Simulation summary

Q: What does PBEsol give for Pt2Ni3 (No. 139)?
A: The cell volume per atom is 12.4 Å³/atom.

Q: What does MACE-MPA-0 (machine-learned potential) give for Sc3CoIn2 (No. 123)?
A: The cell volume per atom is 20.1 Å³/atom.

Q: What does Stillinger-Weber (force field) give for CdZn3Se3Te (No. 44)?
A: The cell volume per atom is 25.4 Å³/atom.

Task: estimate the rev-vdW-DF2 result for SnPbSe2 (Pmc21).
Answer: cell volume per atom 28.0 Å³/atom

Q: What does r2SCAN give for Na5HCl4 (No. 166)?
A: The cell volume per atom is 20.5 Å³/atom.

Task: estimate the EAM (force field) result for TiCoAl5 (No. 123) (remark: doubtful: it relaxed to a cell whose proportions differ from the given one's by over 8%).
Answer: cell volume per atom 17.2 Å³/atom

In experiments on CuAlO2 (P63/mmc), the volume is 9.99 Å³/atom (diffraction).
Task: estimate the HSE06 result for 2H-CuAlO2 (P63/mmc).
Answer: cell volume per atom 10.0 Å³/atom

Q: What does HSE06 give for Ca4Fe4P4C3N (No. 107)?
A: The cell volume per atom is 14.6 Å³/atom.

Task: estimate the r2SCAN result for CsRbTlCl5 (No. 44).
Answer: cell volume per atom 35.7 Å³/atom

Task: estimate the SevenNet-0 (machine-learned potential) result for ScIrAl2 (No. 63).
Answer: cell volume per atom 17.2 Å³/atom

Q: What does PBEsol give for HgZn3S3Te (No. 156)?
A: The cell volume per atom is 22.8 Å³/atom.

Task: estimate the PET-OMat-S (machine-learned potential) result for NbPt2Pd6 (No. 12).
Answer: cell volume per atom 15.5 Å³/atom